monoclinic Pb3Br7 (C2/m) by r²SCAN+rVV10 → theoretical density 6.19 g/cm^3, signed distance to the hull of all other phases (positive above) 21 meV atom⁻¹, E_coh 2.90 eV atom⁻¹
ScRu3C (Pm-3m) by r2SCAN → net magnetic moment μ 0.00 Bohr magnetons per atom
B2 RuSi by r²SCAN+rVV10 → calculated band gap Eg 0.00 eV; vs experiment: RuSi (P213): band gap 0.31 eV (activated resistivity)
HfO2: polar orthorhombic HfO2 with 2 La and 2 H added, and 2 Hf and 1 O removed, in charge state −2, structure ce5ac7 by PBEsol → E − E_initial -0.96 eV
monoclinic Mg(IO3)2 (P21) by r2SCAN → signed distance to the hull of all other phases (positive above) -116 meV atom⁻¹
triclinic NbS2Br2 (P-1) by r²SCAN+rVV10 → atomic volume 24.5 Å3/atom
orthorhombic Ac2RuIn(001) surface (Pmmn) by r²SCAN+rVV10 → work function φ 2.68 eV
monoclinic MgScAlO4 (P2/m) by r²SCAN+U, scaled to measurement → Mn⁴⁺ ²E emission energy (r2SCAN+U) 1.90 eV
trigonal LiBaHTe(01-12) surface (P3m1) by r²SCAN+rVV10 → surface energy 0.63 J/m^2
monoclinic BaAsS3 (C2/m) by r²SCAN+rVV10 → calculated band gap Eg 1.50 eV
cubic AlSb (F-43m) by r²SCAN+D4 → calculated smallest direct band-gap energy Eg,dir 2.12 eV; vs experiment: smallest direct gap 2.3 eV (zincblende, 295 K, critical point E0, electroreflectance)
OV⁰ defect in cubic SiC at a strain of (+1, +1, −1)% by r²SCAN → zero-phonon line 1.340 eV, HR factor S 1.82, radiative time constant τR 25.6 ns
tetragonal TmScPt (I4/mmm) by r2SCAN (remark: 4f levels left out) → calculated band gap Eg 0.00 eV
hexagonal BaAuAs (P63/mmc) by r²SCAN+rVV10 → theoretical density 8.39 g/cm^3, signed distance to the hull of all other phases (positive above) -148 meV atom⁻¹, E_coh 4.11 eV atom⁻¹, N(EF) 0.03 per eV per atom
hexagonal RbZnF3 (P63/mmc), ion: Zn, by: vacancy, directions: 1 by r²SCAN (on a learned potential's structures, which DFT didn't relax again where its forces were small, with any size correction from that potential's own relaxations) → migration barrier for vacancy-mediated Zn diffusion 0.68 eV
tetragonal HfSeS(130) surface (I4/m) by r²SCAN+rVV10 (remark: perhaps lowered by a distortion) → surface energy 0.52 J/m^2